First-principles data

Crystal & Symmetry & Case & Method & Remark & Result & measured \\
\hline
LuTaO₄ (lutetium tantalate) & #115 & - & GGA-PBEsol & - & V/N 10.9 Å3/atom & LuTaO4 (P2/c): volume 11.92 Å³/atom (diffraction) \\
β-zinc diphosphide & - & - & SevenNet-0+D3(BJ) (machine-learned potential) & - & heat of formation -0.22 eV atom⁻¹ & ZnP2 (phase not stated): formation enthalpy -101.7 kJ/mol (298 K) \\
CsCl-type TiRu & - & - & GGA-PBE & - & lattice parameter a 3.081 Å; calculated density 8.457 g/cc; ⟨dNN⟩ 2.668 Å; shortest Ru nearest-neighbour distance 2.668 Å; distance from ruthenium to the furthest atom in its first coordination sphere 2.668 Å & a = 3.067 Å (B2) \\
ScSbSeTe₂ & - & ultrathin sheet, at the lattice parameters of AsSbSeTe₂ & GGA-PBE & without LO-TO splitting & highest optical phonon frequency at Γ 247 cm-1 & - \\
HgZnAl₆ & #123 & +2.4% equibiaxial strain in (110) & r²SCAN & doubtful & E_strain 6.498 meV atom⁻¹ & - \\
CuTe₂I & #14 & shear strain of +2.25% between the [001] and [010] directions & HSE & - & calculated minimum direct band gap 1.615 eV & unstrained CuTe2I (P21/c): optical gap 1.2 eV (single crystal, 298 K, spectral reflectance) \\
Hf3Ge3N8 & R3 & - & PET-OMat-S (machine-learned potential) & - & bulk elastic modulus 148 GPa & - \\
MgSiPAs & #160 & -1.5% equibiaxial strain in (0001) & GGA-PBEsol & - & strain perpendicular to the (0001) plane 0.874 % & - \\
MgGeO₃ (magnesium metagermanate) & #155 & +2.4% equibiaxial strain in (0001) & SevenNet-l3i5 (machine-learned potential) & - & V/N 10.4 Å3/atom & unstrained MgGeO3 (C2/c): volume 10.88 Å³/atom (293 K, diffraction) \\
SnGeSi₄N₈ & #6 & - & SevenNet-0 (machine-learned potential) & - & Voigt–Reuss–Hill shear modulus 76.00 GPa; VRH-averaged elastic modulus E 199.3 GPa & - \\
ScInN₂ & #166 & P = 2 GPa & GGA-PBE & - & lattice parameter a 3.271 Å; lattice parameter c 15.69 Å; calculated density 6.435 g/cc; ⟨dNN⟩ 2.277 Å; shortest Sc nearest-neighbour distance 2.257 Å; distance from scandium to the furthest atom in its first coordination sphere 2.257 Å & - \\
La₂S₂Te & #139 & P = 6 GPa & GGA-PBEsol & doubtful & electron band mass 0.41 m₀ & - \\